DFT results

According to DFT-LDA, ordered VNi5As0.5P0.5 (space group I4/mmm) has a calculated VBM–CBM gap of 0.00 eV.

At the BEEF-vdW level, Ir3Co4 (space group Imm2) (remark: not the ground state) shows a calculated VBM–CBM gap of 0.00 eV.

According to DFT (r2SCAN), Zr3RuRh2 (space group P-3m1) has a calculated VBM–CBM gap of 0.00 eV.

According to HSE12s, a (10-10) slab of Al5Si (space group P-62m) (8.4 Å film) has a calculated VBM–CBM gap of 0.00 eV.

According to hybrid DFT (HSE06), H2Al2TeSeO10 (space group C2) has a calculated VBM–CBM gap of 4.28 eV.

At the optPBE-vdW level, a (11-20) film of Pt2Ag (about 12 Å thick ({110} on the underlying cubic axes)) shows a calculated VBM–CBM gap of 0.00 eV.

At the hybrid DFT (HSE06) level, a (100)-oriented slab of TaV5C4 (about 12 Å thick (on the ordered crystal's own axes)) shows a calculated VBM–CBM gap of 0.00 eV.

According to DFT (r2SCAN), a (11-20) slab of BaZnOS (barium zinc oxysulfide) (space group P3m1) (4.0 Å film) has a calculated VBM–CBM gap of 3.02 eV. In experiments on bulk BaZnOS (Cmcm), the band gap is 3.9 eV (powder, diffuse reflectance).